GeSi3 (P3m1) by PBEsol → elastic Debye temperature 519.4 K
orthorhombic CaI2 (calcium iodide) (Pnnm) by PBEsol → elastic Debye temperature 140.0 K
trigonal CuPdSn2 (P-3m1) by PBEsol → elastic Debye temperature 248.6 K
monoclinic Al3N4Sc (Cm) by PBEsol → elastic Debye temperature 730.5 K
tetragonal AlBP2 (P-4m2) by PET-OMAD-S (machine-learned potential) → elastic Debye temperature 635.6 K
tetragonal Ge2MoTi (P4mm) by PBEsol → elastic Debye temperature 455.0 K
tetragonal C2HfTa (P4/mmm), superlattice, 1/1 stacking by r2SCAN → elastic Debye temperature 579.0 K
rhombohedral MgGeN2 (magnesium germanium nitride) (R3m), (0001) in-plane biaxial strain of +1.2% by PBEsol → elastic Debye temperature 577.5 K
cubic I4LiRb3 (Pm-3m) by PET-OMAD-S (machine-learned potential) → elastic Debye temperature 118.5 K
SrCl2 (Pnnm) by PBEsol → elastic Debye temperature 166.2 K [expt.: SrCl2 (fluorite, Fm-3m): Debye temperature 238.4 K (300 K, from elastic constants, Hill average from single-crystal constants)]
rhombohedral Al2InN4Sc (R3m) by PBEsol → elastic Debye temperature 765.9 K
trigonal AlAsB2P2 (P3m1) by PBEsol → elastic Debye temperature 511.3 K
tetragonal C2HfSi (P-4m2), (001) in-plane biaxial strain of +2% by PBEsol → elastic Debye temperature 356.9 K
tetragonal Ca2NSbSr (P4/mmm) by PBEsol → elastic Debye temperature 383.9 K
4H-gold (P6_3/mmc) by r2SCAN → elastic Debye temperature 136.6 K [expt.: Au (Fm-3m): Debye temperature 165 K (compiled low-temperature limit)]
trigonal CNNbV (P3m1) by PBEsol → elastic Debye temperature 767.5 K
hexagonal N2VW (P-6m2) by PBEsol → elastic Debye temperature 714.6 K
WC-type molybdenum phosphide by PBEsol → elastic Debye temperature 604.5 K [expt.: Debye temperature 573 K (hexagonal WC-type, single crystal, calorimetric, specific heat)]
chalcopyrite AlGaN2 by PBEsol → elastic Debye temperature 726.0 K
hexagonal C2Sc (P6/mmm) by PBEsol → elastic Debye temperature 984.5 K
rhombohedral C2SiW (R3m) by PBEsol → elastic Debye temperature 540.2 K
cubic Ba2AlTaO6 (barium aluminum tantalate) (Fm-3m) by PBEsol → elastic Debye temperature 526.7 K
tetragonal Co2RuTa (P4/mmm) by PBE → elastic Debye temperature 448.8 K
cubic CaMg3O4 (Pm-3m) by PET-OMAD-S (machine-learned potential) → elastic Debye temperature 832.8 K
trigonal HfNNb (P3m1) by r2SCAN → elastic Debye temperature 455.2 K
hexagonal AsCsSn (P6_3mc) by PBEsol+D3(BJ) → elastic Debye temperature 187.8 K
CsCl-type YZn by PBEsol → elastic Debye temperature 289.7 K [expt.: Debye temperature 307 K (from the elastic constants, on a single crystal)]
tetragonal AlIn2P3 (I-4m2) by PBEsol → elastic Debye temperature 342.9 K
alpha-germanium monotelluride (R3m) by PBEsol → elastic Debye temperature 252.8 K [expt.: Debye temperature 166 K (calorimetric, low-temperature limit)]
Cu (Fm-3m) by PBE → elastic Debye temperature 359.6 K [expt.: Debye temperature 315 K (3-layer polytype, calorimetric, fitted where Cm = half of 3R)]
orthorhombic AsGaInN (Pmm2) by MACE-MPA-0 (machine-learned potential) (remark: doubtful: it relaxed to a cell whose proportions differ from the given one's by over 8%) → elastic Debye temperature 239.5 K
cubic ClCs4I3 (Im-3m) by PBEsol → elastic Debye temperature 126.8 K, hole mass (harmonic mean over directions) 0.773 m_e